| compound | symmetry | system | theory | remark | K$_{0}$ [GPa] | experimental value |
|---|---|---|---|---|---|---|
| YbAgGe | No. 189 | - | GGA-PBEsol | - | 80 | - |
| BaV$_{2}$O$_{6}$·H$_{2}$O | No. 19 | - | r²SCAN+D3, Reuss's bound, as under hydrostatic pressure | - | 32 | - |
| gamma-Ni | - | - | revPBE | - | 185 | bulk modulus = 186 GPa (fcc) |
| zinc-blende CuCl | No. 216 | geometry optimized with r2SCAN | RPA | - | 55 | bulk modulus = 39.8 GPa (from measured elastic constants) |
| hexagonal LuMnO$_{3}$ | No. 185 | - | rVV10 | - | 164 | - |
| C49 ZrSi$_{2}$ | - | - | GGA-PBE | - | 126 | - |
| Ba$_{2}$YCu$_{3}$O$_{7}$ | No. 47 | - | revPBE+D3 | - | 117 | bulk modulus = 72.5 GPa (200 K, bulk YBCO with microcracks) |
| ferroelectric LiNbO$_{3}$ | No. 161 | - | PBE+D3 | - | 115 | bulk modulus = 112 GPa |
| CsTi$_{3}$Bi$_{5}$ | No. 191 | - | r²SCAN | - | 26 | - |
| ZnSO4·7H2O | P212121 | - | rev-vdW-DF2 | - | 28 | - |
| CsCl-type CsBr | No. 221 | - | GGA-PBE | - | 12 | bulk modulus = 15.5 GPa (CsCl type, mean cation polyhedral modulus, equals crystal's by symmetry) |
| triclinic CuWO$_{4}$ | - | - | revPBE+D3 | - | 105 | bulk modulus = 139 GPa (triclinic cuproscheelite, high-pressure powder x-ray diffraction) |
| perovskite KNiF$_{3}$ | No. 221 | - | PET-OMat, Reuss's bound at 300 K, on a structure that the potential relaxed and DFT didn't | - | 69 | bulk modulus = 85.1 GPa (adiabatic) |
| alpha-quartz-type GaAsO4 | P3121 | - | optB86b-vdW | - | 37 | - |
| CuSe$_{3}$Br | No. 53 | - | revPBE, Reuss's bound, as under hydrostatic pressure | it relaxed far from the starting structure | 10 | - |
| B2 TmCd | - | - | LAK | - | 61 | - |